{"compound": "Pa3SbN4", "space_group": "P4/mmm", "method": "DFT (r2SCAN)", "energy of formation [eV per atom]": -1.87}
{"compound": "LaFeGe2", "space_group": "P-1", "method": "DFT (r2SCAN)", "shear modulus [GPa]": 43, "Young's modulus [GPa]": 109}
{"compound": "triclinic Cu21Mn3Si3O12(PO4)5", "space_group": "#1", "method": "hybrid DFT (HSE06)", "calculated band gap [eV]": 1.73}
{"compound": "rhombohedral Ca4Al2Sb2Se3", "space_group": "#166", "method": "DFT (r2SCAN)", "bulk modulus [GPa]": 51}
{"compound": "monoclinic Ir9(NH3)2(AsS)9", "space_group": "#4", "method": "rev-vdW-DF2", "density [g/cm³]": 8.97, "energy above competing phases [meV/atom]": 32}
{"compound": "hexagonal NiAuBi3", "space_group": "#186", "method": "r²SCAN+rVV10", "bulk modulus [GPa]": 85}
{"compound": "monoclinic ScOF", "space_group": "#12", "method": "r²SCAN+rVV10", "shear modulus [GPa]": 30, "Young's modulus [GPa]": 80}
{"compound": "orthorhombic ScZrN2", "space_group": "#65", "method": "DFT (PBEsol)", "bulk modulus [GPa]": 244}
{"compound": "(0 1 0) orthorhombic Ti3AlSi5 surface", "space_group": "#63", "method": "DFT (r2SCAN)", "work function [eV]": 4.15}
{"compound": "rhombohedral KNbSe2", "space_group": "#160", "method": "r²SCAN+rVV10", "volume [Å³ per atom]": 22.6, "measured": "KNbSe2 (P63/mmc): volume 22.34 Å³/atom (diffraction)"}
{"compound": "monoclinic Ca3Ni2GeSi3O15", "space_group": "#15", "method": "DFT (r2SCAN)", "volume [Å³ per atom]": 10.7}
{"compound": "NaScTiO4", "space_group": "Pnma", "system": "(001) surface", "method": "DFT (r2SCAN)", "ionization potential [eV]": 6.32}
{"compound": "Bi3GeVMoO12", "space_group": "P1", "system": "(10-1) surface", "method": "DFT (r2SCAN)", "surface energy [J/m²]": 0.56}
{"compound": "tetragonal Co5Be4Al", "space_group": "#123", "method": "DFT (r2SCAN)", "energy of formation [eV per atom]": -0.23}
{"compound": "zircon-type BiVO4", "method": "DFT (r2SCAN)", "density [g/cm³]": 6.26, "energy above competing phases [meV/atom]": -61, "cohesive energy [eV/atom]": 5.17, "measured": "density 6.25 g/cm³ (dreyerite, X-ray)"}
{"compound": "(1 1 3) tetragonal Tl2Cd13Te16 surface", "space_group": "#115", "method": "r²SCAN+rVV10", "remark": "perhaps lowered by a distortion", "surface energy [J/m²]": 0.47}
{"compound": "Zn2In2Se5", "space_group": "P-3m1", "system": "no spin", "method": "r²SCAN+rVV10", "volume [Å³ per atom]": 25.5}
{"compound": "tetragonal Ti9GeO20", "space_group": "#82", "method": "r²SCAN+U", "volume [Å³ per atom]": 11.4}
{"compound": "cubic Hf2TaOs", "space_group": "#225", "method": "DFT (r2SCAN)", "density [g/cm³]": 16.43, "energy above competing phases [meV/atom]": 239, "cohesive energy [eV/atom]": 7.38, "states at Fermi level [per eV per atom]": 0.66}
{"compound": "(1 1 4) tetragonal ZrTiSi surface", "space_group": "#139", "method": "DFT (PBEsol)", "work function [eV]": 3.93}
{"compound": "tetragonal ScMgFe2Ir4", "space_group": "#123", "method": "DFT (r2SCAN)", "energy of formation [eV per atom]": -0.45}
{"compound": "cubic BaCuGa", "space_group": "#198", "method": "DFT (r2SCAN)", "energy of formation [eV per atom]": -0.34}
{"compound": "orthorhombic Tb6InSi2", "space_group": "#71", "method": "DFT (r2SCAN)", "remark": "4f moments left out", "largest atomic moment [μB]": 0.05, "magnetisation [T]": 0.02, "size of the spin polarisation at Fermi level [%]": 3}
{"compound": "Zn2SnSiAs4", "space_group": "I-4", "method": "DFT (r2SCAN)", "volume [Å³ per atom]": 23.3}
{"compound": "LiNbO3-type MgTiO3", "space_group": "R3c", "method": "hybrid DFT (HSE06)", "calculated band gap [eV]": 5.18, "measured": "MgTiO3 (geikielite, R-3): band gap 3.7 eV"}
{"compound": "rhombohedral NiPtTe2", "space_group": "#160", "method": "r²SCAN+rVV10", "shear modulus [GPa]": 24, "Young's modulus [GPa]": 63}
{"compound": "tetragonal MgAl2Te4", "space_group": "#82", "method": "r²SCAN+rVV10", "volume [Å³ per atom]": 32.2}
{"compound": "wurtzite HgS", "space_group": "P63mc", "method": "r²SCAN+rVV10", "bulk modulus [GPa]": 62, "measured": "HgS (α (cinnabar), P3121): bulk modulus 19.4 GPa (298 K)"}
{"compound": "monoclinic KBiTeS", "space_group": "#14", "method": "hybrid DFT (HSE06)", "calculated least direct gap [eV]": 1.93, "calculated band gap with spin-orbit coupling [eV]": 1.12}
{"compound": "HfSnO4", "space_group": "P2/c", "system": "(11-1) surface", "method": "DFT (r2SCAN)", "adsorption energy of whole H2 in r2SCAN [eV]": -0.24}
{"compound": "orthorhombic MoCoSi", "space_group": "#62", "method": "r²SCAN, harmonic", "lowest optical phonon at Γ (negative if imaginary) by r2SCAN [cm⁻¹]": 143, "highest phonon at Γ without the LO shift by r2SCAN [cm⁻¹]": 449, "lowest phonon among the waves that double the cell (negative if imaginary) by r2SCAN [cm⁻¹]": 92, "most imaginary phonon (negative, or 0 if there is none) by r2SCAN [cm⁻¹]": 0, "top of the phonon spectrum by r2SCAN [cm⁻¹]": 451, "mean phonon frequency by r2SCAN [cm⁻¹]": 266}
{"compound": "tetragonal RbYThTiO6", "space_group": "#129", "method": "r²SCAN+rVV10", "energy of formation [eV per atom]": -3.58}